Computed values

Sr$_{4}$Cu$_{2}$Zn$_{3}$ [C2/m, no. 12] / DFT-r2SCAN / field gradient Vzz (Cu) 3.92 ×10²¹ V/m² / field gradient's asymmetry (Cu) 0.04 / quadrupole coupling size (Cu) 20.8 MHz / highest NQR line (Cu) 10.4 MHz
antiperovskite Fe$_{3}$SnN / DFT-r2SCAN / field gradient Vzz (Fe) -4.58 ×10²¹ V/m² / field gradient's asymmetry (Fe) 0.00 / field gradient Vzz (Sn) 0.00 ×10²¹ V/m² / field gradient Vzz (N) 0.00 ×10²¹ V/m²
double antiperovskite Na$_{6}$OSI$_{2}$ / DFT-r2SCAN / field gradient Vzz (Na) -3.67 ×10²¹ V/m² / field gradient's asymmetry (Na) 0.00 / quadrupole coupling size (Na) 9.23 MHz / highest NQR line (Na) 4.61 MHz / field gradient Vzz (O) 0.00 ×10²¹ V/m² / field gradient Vzz (S) 0.00 ×10²¹ V/m²
Fe$_{4}$Ru$_{8}$GaSi$_{3}$ [R$\bar{3}$m, no. 166] / DFT-r2SCAN / field gradient Vzz (Ga) 1.03 ×10²¹ V/m² / field gradient's asymmetry (Ga) 0.00 / quadrupole coupling size (Ga) 4.27 MHz / highest NQR line (Ga) 2.13 MHz
Ba$_{2}$YO$_{3}$F [P4/nmm, no. 129] / DFT-r2SCAN / field gradient Vzz (Y) 10.7 ×10²¹ V/m² / field gradient's asymmetry (Y) 0.00 / field gradient Vzz (F) -0.092 ×10²¹ V/m² / field gradient's asymmetry (F) 0.00
Ti2Mn3Si4 [Cmce] / DFT-r2SCAN / field gradient Vzz (Ti) -2.52 ×10²¹ V/m² / field gradient's asymmetry (Ti) 1 / quadrupole coupling size (Ti) 15.1 MHz / highest NQR line (Ti) 2.88 MHz
Sr4AgN [P21/c] / DFT-r2SCAN / field gradient Vzz (Ag) -5.63 ×10²¹ V/m² / field gradient's asymmetry (Ag) 0.69 / field gradient Vzz (N) -0.71 ×10²¹ V/m² / field gradient's asymmetry (N) 0.96 / quadrupole coupling size (N) 0.349 MHz / highest NQR line (N) 0.345 MHz
NbIr$_{3}$In$_{2}$ [P4/mmm, no. 123] / DFT-r2SCAN / field gradient Vzz (Nb) 1.09 ×10²¹ V/m² / field gradient's asymmetry (Nb) 0.00 / quadrupole coupling size (Nb) 8.44 MHz / highest NQR line (Nb) 1.41 MHz / field gradient Vzz (In) -4.22 ×10²¹ V/m² / field gradient's asymmetry (In) 0.00
Ba$_{3}$YIrO$_{6}$ [R$\bar{3}$c, no. 167] / DFT-r2SCAN / field gradient Vzz (Ba) 11.3 ×10²¹ V/m² / field gradient's asymmetry (Ba) 0.39 / quadrupole coupling size (Ba) 64.5 MHz / highest NQR line (Ba) 33.1 MHz / field gradient Vzz (Y) -16.3 ×10²¹ V/m² / field gradient's asymmetry (Y) 0.00
V$_{2}$O$_{5}$ [Pbam, no. 55] / DFT-r2SCAN / field gradient Vzz (V) 5.66 ×10²¹ V/m² / field gradient's asymmetry (V) 0.50 / quadrupole coupling size (V) 7.12 MHz / highest NQR line (V) 1.49 MHz [experimental value: V2O5 (Pmmn): field gradient asymmetry 0.04 (for V, by nuclear magnetic resonance, on a single crystal), quadrupole coupling 0.805 MHz (for V, for ⁵¹V, by nuclear magnetic resonance, on a single crystal)]
Cs$_{3}$ReF$_{8}$ [P6$_{3}$mc, no. 186] / DFT-r2SCAN / field gradient Vzz (Cs) -4.09 ×10²¹ V/m² / field gradient's asymmetry (Cs) 0.10 / quadrupole coupling size (Cs) 0.339 MHz / highest NQR line (Cs) 0.073 MHz / field gradient Vzz (Re) 13.5 ×10²¹ V/m² / field gradient's asymmetry (Re) 0.00
LaTaN$_{3}$ [P2$_{1}$/c, no. 14] / DFT-r2SCAN / field gradient Vzz (La) -18.6 ×10²¹ V/m² / field gradient's asymmetry (La) 0.13 / quadrupole coupling size (La) 92.8 MHz / highest NQR line (La) 19.8 MHz / field gradient Vzz (Ta) 30.1 ×10²¹ V/m² / field gradient's asymmetry (Ta) 0.05
SrMg$_{9}$Ga$_{2}$ [I4$_{1}$/amd, no. 141] / DFT-r2SCAN / field gradient Vzz (Sr) -1.13 ×10²¹ V/m² / field gradient's asymmetry (Sr) 0.00 / quadrupole coupling size (Sr) 8.31 MHz / highest NQR line (Sr) 1.39 MHz / field gradient Vzz (Ga) -3.09 ×10²¹ V/m² / field gradient's asymmetry (Ga) 0.88
C20H12N4S2Se2 [P21/c] / r2SCAN+rVV10 / field gradient Vzz (Se) 46.3 ×10²¹ V/m² / field gradient's asymmetry (Se) 0.61 / field gradient Vzz (S) 16.4 ×10²¹ V/m² / field gradient's asymmetry (S) 0.60 / quadrupole coupling size (S) 27.5 MHz / highest NQR line (S) 14.5 MHz
La5YTe6 [C2/m] / r2SCAN+rVV10 / field gradient Vzz (Y) 0.55 ×10²¹ V/m² / field gradient's asymmetry (Y) 0.15
Sc$_{4}$GeC$_{2}$As [P$\bar{6}$m2, no. 187] / DFT-r2SCAN / field gradient Vzz (Ge) -27.5 ×10²¹ V/m² / field gradient's asymmetry (Ge) 0.00 / quadrupole coupling size (Ge) 130 MHz / highest NQR line (Ge) 21.7 MHz / field gradient Vzz (C) 0.29 ×10²¹ V/m² / field gradient's asymmetry (C) 0.00
Ba$_{2}$YNbO$_{6}$ [C2/m, no. 12] / DFT-r2SCAN / field gradient Vzz (Ba) -2.06 ×10²¹ V/m² / field gradient's asymmetry (Ba) 0.58 / quadrupole coupling size (Ba) 11.8 MHz / highest NQR line (Ba) 6.20 MHz / field gradient Vzz (Y) -0.52 ×10²¹ V/m² / field gradient's asymmetry (Y) 0.99
Rb2CeSc2S6 [C2/m] / r2SCAN+rVV10 / field gradient Vzz (Sc) 0.52 ×10²¹ V/m² / field gradient's asymmetry (Sc) 0.14 / quadrupole coupling size (Sc) 2.75 MHz / highest NQR line (Sc) 0.588 MHz
Ca$_{3}$Fe$_{2}$Ge$_{4}$ [C2/m, no. 12] / DFT-r2SCAN / field gradient Vzz (Fe) -3.33 ×10²¹ V/m² / field gradient's asymmetry (Fe) 0.57
BaLaMn2Se5 [P4/mmm] / r2SCAN+rVV10 / field gradient Vzz (Ba) 5.25 ×10²¹ V/m² / field gradient's asymmetry (Ba) 0.00 / quadrupole coupling size (Ba) 30.0 MHz / highest NQR line (Ba) 15.0 MHz / field gradient Vzz (La) -2.30 ×10²¹ V/m² / field gradient's asymmetry (La) 0.00
Ca$_{2}$RhZrO$_{6}$ [P2$_{1}$/c, no. 14] / DFT-r2SCAN / field gradient Vzz (Zr) -3.04 ×10²¹ V/m² / field gradient's asymmetry (Zr) 0.98 / quadrupole coupling size (Zr) 12.9 MHz / highest NQR line (Zr) 3.43 MHz
ordered Ba$_{0.5}$Sr$_{0.5}$Mg$_{5}$ [Pmmm, no. 47] / DFT-r2SCAN / field gradient Vzz (Ba) -0.76 ×10²¹ V/m² / field gradient's asymmetry (Ba) 0.40 / quadrupole coupling size (Ba) 4.34 MHz / highest NQR line (Ba) 2.23 MHz / field gradient Vzz (Sr) 0.88 ×10²¹ V/m² / field gradient's asymmetry (Sr) 0.05
NiGaS$_{2}$ [R3m, no. 160] / DFT-r2SCAN / field gradient Vzz (Ni) -3.16 ×10²¹ V/m² / field gradient's asymmetry (Ni) 0.00 / quadrupole coupling size (Ni) 12.4 MHz / highest NQR line (Ni) 6.20 MHz / field gradient Vzz (Ga) -6.09 ×10²¹ V/m² / field gradient's asymmetry (Ga) 0.00
C13H14BrNO4 [C2] / r2SCAN+rVV10 / field gradient Vzz (N) -3.18 ×10²¹ V/m² / field gradient's asymmetry (N) 0.13 / quadrupole coupling size (N) 1.57 MHz / highest NQR line (N) 1.23 MHz / field gradient Vzz (Br) 73.8 ×10²¹ V/m² / field gradient's asymmetry (Br) 0.07
CuAl5Se8 [F-43m] / DFT-r2SCAN / field gradient Vzz (Cu) 0.00 ×10²¹ V/m²
Zr$_{2}$CuAu [P4mm, no. 99] / DFT-r2SCAN / field gradient Vzz (Cu) -1.96 ×10²¹ V/m² / field gradient's asymmetry (Cu) 0.00 / quadrupole coupling size (Cu) 10.4 MHz / highest NQR line (Cu) 5.21 MHz
Ba2MgAg6In [C2/m] / DFT-r2SCAN / field gradient Vzz (Ba) -3.81 ×10²¹ V/m² / field gradient's asymmetry (Ba) 0.98 / quadrupole coupling size (Ba) 21.8 MHz / highest NQR line (Ba) 12.5 MHz / field gradient Vzz (Mg) -2.09 ×10²¹ V/m² / field gradient's asymmetry (Mg) 0.26
Sc5Mg2Ir2In [P4/mbm] / DFT-r2SCAN / field gradient Vzz (Mg) 0.72 ×10²¹ V/m² / field gradient's asymmetry (Mg) 0.77 / quadrupole coupling size (Mg) 3.46 MHz / highest NQR line (Mg) 0.951 MHz / field gradient Vzz (In) 7.55 ×10²¹ V/m² / field gradient's asymmetry (In) 0.00
CoTe$_{2}$ [P6$_{3}$mc, no. 186] / r2SCAN+rVV10 / field gradient Vzz (Co) 1.40 ×10²¹ V/m² / field gradient's asymmetry (Co) 0.04 / quadrupole coupling size (Co) 14.2 MHz / highest NQR line (Co) 3.05 MHz
Y$_{6}$BiSe$_{3}$S$_{2}$ [C2/m, no. 12] / DFT-r2SCAN / field gradient Vzz (Bi) 4.43 ×10²¹ V/m² / field gradient's asymmetry (Bi) 0.04 / quadrupole coupling size (Bi) 45.2 MHz / highest NQR line (Bi) 7.54 MHz / field gradient Vzz (S) -0.96 ×10²¹ V/m² / field gradient's asymmetry (S) 0.03
LiGd$_{2}$OsO$_{6}$ [P2$_{1}$/c, no. 14] / DFT-r2SCAN / field gradient Vzz (Li) -0.074 ×10²¹ V/m² / field gradient's asymmetry (Li) 0.68 / quadrupole coupling size (Li) 0.071 MHz / highest NQR line (Li) 0.038 MHz / field gradient Vzz (Gd) -14.5 ×10²¹ V/m² / field gradient's asymmetry (Gd) 0.37
Sr$_{2}$Ni$_{3}$RhAs$_{4}$ [P$\bar{4}$m2, no. 115] / DFT-r2SCAN / field gradient Vzz (Sr) -0.50 ×10²¹ V/m² / field gradient's asymmetry (Sr) 0.50 / quadrupole coupling size (Sr) 3.70 MHz / highest NQR line (Sr) 0.604 MHz / field gradient Vzz (Rh) -3.56 ×10²¹ V/m² / field gradient's asymmetry (Rh) 0.00